Simulation summary

Formula, Symmetry, Case, Functional, Remark, Calculated bandgap [eV], measured
smithsonite (ZnCO₃), -, -, AM05, -, 3.75, -
IrCoNiSi₆, I4mm, -, PW91, -, 0.00, -
Zr₃HfO₈, P4/mmm, at 4.5 gigapascals, r2SCAN+SOC, -, 3.91, -
In₃AlO₆, R3, -, DFT-PBE, -, 1.56, -
AgLaNb₂O₇, I4̄m2, -, DFT-PBEsol, -, 0.88, -
Ba₃ZrTi₂O₉, Cmm2, at 10 gigapascals, PW91, -, 2.34, -
PtPdCl₈, Imm2, -, SCAN, -, 0.00, -
rock-salt YSe, Fm3̄m, at 3 gigapascals, PW91, -, 0.00, "YSe (Fm-3m) at ambient pressure: band gap 0 eV (a metal, no gap)"
B₂Te₅, I4/m, -, HSE06@PBE, -, 1.27, -
Sn2GeSi, C2/m, -, DFT-r2SCAN, -, 0.00, -
D0a NbNi₃, -, -, LDA (VWN), -, 0.00, -
TiPtSe₄, C2/m, -, rev-vdW-DF2, -, 0.00, -
La₂YLuO₆, Pm, -1.6% (100) biaxial strain, DFT-HSE06, -, 5.57, -
SrZnSn₂O₆, P4/mmm, -, DFT-r2SCAN, -, 0.98, -
NbW₃S₅Se₃, Pm, +1.5% (001) biaxial strain, PBE+D3(BJ), -, 0.00, -
Nb₂O₅, P2/m, -, DFT-PBE, -, 1.72, "band gap 3.1 eV (monoclinic, powder, diffuse reflectance spectroscopy)"
B4NPAs2, Pmm2, at 4.5 GPa, DFT (LDA), -, 0.00, -
alpha-cristobalite SiO2, P41212, -1% uniaxial strain along [001], DFT (LDA), -, 5.42, unstrained SiO2 (phase not stated): band gap 9.2 eV
BaNCTeCl, P2₁/m, -, DFT-PBEsol, -, 2.62, -
Sc₃Al, P6₃/mmc, -, MS2, -, 0.00, -
KSe₃Cl, R3m, -, PBE+D3(BJ), -, 0.68, -
O3-NaCoO₂, -, "+3% uniaxial deformation along [11̄00], cell otherwise fixed", TASK, doubtful: the result may have an error that comes from the set-up or the analysis, 1.64, -
W₂SiN, P4/mmm, -, DFT-PBEsol, -, 0.00, -
ScAlN2, C2/m, -2% uniaxial strain along [001], DFT-PBEsol, -, 0.55, -
Ga₆AlAs₆Sb, Cm, at 4 gigapascals, DFT-PBEsol, -, 0.64, -
wurtzite AlN, -, under +1.2% shear between [0001] and [112̄0], GLLB-SC, -, 6.53, "unstrained AlN (wurtzite, P63mc): band gap 6.28 eV (300 K)"
K2AgSbBr6, Fm-3m, -, HSE06@PBE, -, 1.55, -
Na3LiI4, P-43m, -, GW (G₀W₀@PBEsol), -, 6.06, -
rock-salt RbCl, Fm3̄m, at 3 gigapascals, GW (G₀W₀@LDA), -, 8.09, "RbCl (NaCl type, Fm-3m) at ambient pressure: band gap 8.2 eV"
tetragonal rutile SnO₂, -, -, DFT-PBEsol, doubtful: two programs disagree under PBEsol, 0.88, "band gap 3.7 eV (rutile, 0 K)"
GeSc2Se2Te2, Imm2, at 3 GPa, DFT-PBEsol, doubtful: so small a gap may close between the k-points, 0.05, -
BaPbHf₂O₆, Amm2, -, PBE0@PBE, -, 5.76, -